CsBaHO (F-43m) was studied in r2SCAN, where its formation energy equals -1.44 eV per atom. Mg3C4H4Cl6 (P-1) was studied in r²SCAN+rVV10, where its formation energy equals -1.20 eV per atom. CaHf(PO4)2 (C2/m) was studied in HSE06, where its net magnetic moment equals 0.00 μB per atom. Within r2SCAN, Ta2Sr4S9 (P2/c) is found to have a density of 4.43 g/cm³, an energy above competing phases of 33 meV/atom and a cohesive energy of 5.14 eV/atom. LiGe2N3 (Cmc21) was studied in r2SCAN, where its net magnetic moment equals 0.00 μB per atom. Within r2SCAN, Nb3SrBr9 (P-1) is found to have a net magnetic moment of 0.00 μB per atom. Within r2SCAN, Al2Sc4N3 (P-3m1) is found to have a formation energy of -1.50 eV per atom. VCu2CsTe4 (Ama2) was studied in r2SCAN, where its calculated least direct gap equals 0.89 eV. Ag3Ni2Mn (Fd-3m) (elements: metals) was studied in r2SCAN, where its energy of the cheapest swap of two unlike atoms equals 0.42 eV. Al4CdP4Se (R3m) was studied in r2SCAN, where its electronic permittivity by r2SCAN equals 7.21. GeSb2Se4 (R3m) was studied in HSE06, where its calculated least direct gap equals 0.32 eV and its calculated band gap with spin-orbit coupling equals 0.08 eV. Within r²SCAN+D4, diyttrium tritelluride (R-3m) is found to have a formation energy of -1.62 eV per atom. Within strained cells' stresses (r²SCAN+rVV10), Cd3I5 (C2/m) (temperature: 300, carriers: holes, doping: 19) is found to have a longitudinal modulus, as AMSET was given it of 24 GPa. Within r2SCAN, Ni3Co10Si30 (R-3m) is found to have an energy above competing phases of 26 meV/atom and a states at Fermi level of 0.23 per eV per atom. V3TaC (Pnma) was studied in r2SCAN, where its shear modulus equals 137 GPa and its Young's modulus equals 346 GPa. Within r2SCAN, the (011) face of Pd7Fe2 (Fmmm) is found to have a surface energy of 1.79 J/m². Within r²SCAN+rVV10, Nb3HfS2 (P4mm) is found to have a density of 8.18 g/cm³, an energy above competing phases of 70 meV/atom, a cohesive energy of 6.46 eV/atom and a states at Fermi level of 0.50 per eV per atom. FeMn4Ge3 (P-31m) was studied in r2SCAN, where its net magnetic moment equals 1.88 μB per atom. Measurements on Mn0.8Fe0.2Ge0.6 (alloy, P63/mcm) find a saturation moment per atom of 1.312 μB (Sucksmith balance). Zr3TeSe (I4mm) was studied in r²SCAN+rVV10, where its formation energy equals -1.03 eV per atom. Within r²SCAN+U, perovskite NiLaO3 (R-3c) is found to have a volume of 11.4 Å³ per atom. Experiment gives NiLaO3 (R-3c) a volume of 11.25 Å³/atom (diffraction). Within NEVPT2, Sc2Ba2O5 (Ima2) (ion: Ni2+, site: Sc) is found to have an energy of Ni²⁺'s ³T2 band of 0.79 eV, an energy of Ni²⁺'s ³T1(F) band of 1.42 eV and an energy of Ni²⁺'s ³T1(P) band of 3.12 eV. Mo3B4 (Immm) was studied in r2SCAN, where its shear modulus equals 192 GPa and its Young's modulus equals 480 GPa. Within r2SCAN, AlGaCaSi (Cmcm) is found to have a formation energy of -0.39 eV per atom. ScH2Br (P-6m2) was studied in r2SCAN, where its bulk modulus equals 33 GPa.